MgTe3 (P-421m) by vdW-DF2 -> E_f -0.27 eV per atom
GaAlBN3 (P3m1) by LDA (remark: doubtful: it includes the strain energy of another functional's geometry) -> E_f -1.07 eV per atom
MnSnTi2O6 (R3) by SCAN (remark: doubtful: it includes the strain energy of another functional's geometry) -> E_f -2.62 eV per atom
CsKVF5 (C2/m) by PBE+U -> E_f -3.19 eV per atom
A15 Nb3Ir by MACE-MPA-0 (machine-learned potential) -> E_f -0.42 eV per atom
AlB5N6 (P-6m2) by optB88-vdW (remark: doubtful: it includes the strain energy of another functional's geometry) -> E_f -1.06 eV per atom
NiMnP (P-62m) by PBE (remark: doubtful: it includes the strain energy of another functional's geometry) -> E_f -0.56 eV per atom
In2GaP3 (P3m1) by PBEsol -> E_f -0.24 eV per atom
cubic PbZrO3 (Pm-3m) by PBEsol -> E_f -2.52 eV per atom
TiAl (R-3m) by LDA -> E_f -0.21 eV per atom [measured: TiAl (P4/mmm): formation enthalpy -72.7 kJ/mol]
MgCu2S2 (P-4m2) by PBE -> E_f -0.57 eV per atom
MnCoNi2 (Pmmm) by PBEsol -> E_f 0.00 eV per atom
Nb3CP2 (P-3m1) by PBE (remark: doubtful: it includes the strain energy of another functional's geometry) -> E_f -0.64 eV per atom
ScTi6Nb (P-6m2) by PBEsol -> E_f 0.06 eV per atom
TiNiGeSi (Pmn21) by PBEsol -> E_f -0.49 eV per atom
Mo3Ni3B (Fd-3m) by PBE -> E_f -0.06 eV per atom
GaB5N3Sb3 (C2) by PBE+D3(BJ) -> E_f 0.20 eV per atom
BiIn3Se2Te4 (Imm2) by SCAN (remark: doubtful: it includes the strain energy of another functional's geometry) -> E_f -0.15 eV per atom
ScAlO3 (scandium aluminate) (R-3c) by r²SCAN -> E_f -3.48 eV per atom
Fe4WTeO12 (Cmmm) by PBEsol -> E_f -1.44 eV per atom
PtNi3Ge2Si2 (Pm) by SevenNet-0 (machine-learned potential) -> E_f -0.46 eV per atom
ordered In0.5GaAl0.5O3 (R3) by MACE-MPA-0 (machine-learned potential) -> E_f -2.19 eV per atom
ordered Sn0.25Ge0.75Te (C2/m) by LDA -> E_f -0.10 eV per atom
WTaS2Se2 (P-3m1) by PBE+D3(BJ) -> E_f -0.85 eV per atom